Computed values

## MnFeGaO4 in Imma, orthorhombic
HSE06 results
band gap by HSE06: 1.67 eV

## Na3Mn2Sb3O12 in P1, triclinic
HSE06 results
band gap by HSE06: 3.05 eV

## SrAcVTcO6 in P2_1/m, monoclinic
HSE06 results
band gap by HSE06: 1.92 eV

## LiNiO2 in P-1, triclinic
HSE06 results
band gap by HSE06: 1.50 eV
experiment: LiNiO2 (R-3m): band gap 0.4 eV (powder)

## goethite (FeO(OH)) in Pnma
HSE06 results
band gap by HSE06: 3.36 eV

## RbMn3O6 in C2/m, monoclinic
HSE06 results
band gap by HSE06: 2.63 eV

## Na2RuTaO6 in P21/c
HSE06 results
band gap by HSE06: 1.35 eV

## Ca3AgRuO6 in R-3c, rhombohedral
HSE06 results
band gap by HSE06: 2.28 eV

## RuVO5 in Cmcm, orthorhombic
HSE06 results
band gap by HSE06: 1.79 eV

## ThCrAsO in P4/nmm, tetragonal
HSE06 results
band gap by HSE06: 0.00 eV

## BaFe2O4 in Cmc2_1, orthorhombic
HSE06 results
band gap by HSE06: 4.65 eV

## CuMnF4 in C2/m
HSE06 results
band gap by HSE06: 2.63 eV

## Ba2Mn3P2O2 in I4/mmm
HSE06 results
band gap by HSE06: 0.00 eV

## Na2Mn5As4 in R-3m, rhombohedral
HSE06 results
band gap by HSE06: 0.84 eV

## Ba2LaOsO6 in R-3
HSE06 results
band gap by HSE06: 2.10 eV

## CrO2 in Pbcn, orthorhombic
HSE06 results
band gap by HSE06: 0.00 eV

## Y2Br3 in C2/m, monoclinic
HSE06 results
band gap by HSE06: 1.17 eV

## Zn2Ru(CN)6 in P-31m, trigonal
HSE06 results
band gap by HSE06: 4.02 eV

## MnFe2O4 in Imma
HSE06 results
band gap by HSE06: 1.25 eV
experiment: MnFe2O4 (Fd-3m): band gap 1.5 eV (nanostructure, 6 nm, diffuse reflectance)

## EuCO3 in R3m, rhombohedral
HSE06 results
band gap by HSE06: 2.91 eV

## Li2AgF4 in P21/c
HSE06 results
band gap by HSE06: 2.63 eV

## LiSi2BO6 in P1
HSE06 results
band gap by HSE06: 7.55 eV

## KV4O5 in P1, triclinic
HSE06 results
band gap by HSE06: 1.54 eV

## CsCuNiF6 in Imma, orthorhombic
HSE06 results
band gap by HSE06: 0.91 eV